1. TiTaSi2 in P4/mmm: MACE-MPA-0 (machine-learned potential) mean atomic volume 16.4 Å³/atom
2. CInTi2 MAX phase, (0001) in-plane biaxial strain of +1%: PET-OMat-S (machine-learned potential) mean atomic volume 15.5 Å³/atom
3. AlB2-type B2Ti: LDA mean atomic volume 8.2 Å³/atom; vs measured: volume = 8.55 Å³/atom (diffraction)
4. AlBNP in No. 156: LDA mean atomic volume 11.2 Å³/atom
5. MoNbRhTi in No. 216: GGA-PBEsol mean atomic volume 15.3 Å³/atom
6. wurtzite AlN in P63mc, +0.5% biaxial strain in the (0001) plane: GGA-PBEsol mean atomic volume 10.6 Å³/atom; vs measured: unstrained AlN (P63mc): volume = 10.43 Å³/atom (diffraction)
7. hcp Sc: AM05 mean atomic volume 23.9 Å³/atom; vs measured: volume = 24.81 Å³/atom (diffraction)
8. hexagonal diamond Si in No. 194, (10-10) in-plane biaxial strain of +3%: WC mean atomic volume 21.3 Å³/atom; vs measured: unstrained Si (Fd-3m): volume = 20.02 Å³/atom (diffraction)
9. A-La2O3, uniaxial strain ∥ [11-20]: -1%: GGA-PBEsol mean atomic volume 15.9 Å³/atom; vs measured: unstrained La2O3 (Ia-3): volume = 18.62 Å³/atom (diffraction)
10. GePtZr in No. 216: GGA-PBEsol mean atomic volume 19.2 Å³/atom; vs measured: GePtZr (Pnma): volume = 16.91 Å³/atom (295 K, diffraction)
11. rock-salt LaTe in No. 225: LDA mean atomic volume 31.9 Å³/atom; vs measured: volume = 33.32 Å³/atom (diffraction)
12. B2 RuGa in Pm-3m, at 3 GPa: GGA-PBE mean atomic volume 13.8 Å³/atom; vs measured: RuGa (Pm-3m) at ambient pressure: volume = 13.64 Å³/atom (diffraction)
13. Ti in Fm-3m: r²SCAN mean atomic volume 17.3 Å³/atom; vs measured: Ti (P63/mmc): volume = 17.66 Å³/atom (diffraction)
14. Al2GaN3 in No. 119: GGA-PBEsol mean atomic volume 10.8 Å³/atom
15. CaMgS2 in No. 123: r²SCAN mean atomic volume 20.6 Å³/atom
16. HfN3V2 in No. 164: r²SCAN mean atomic volume 9.7 Å³/atom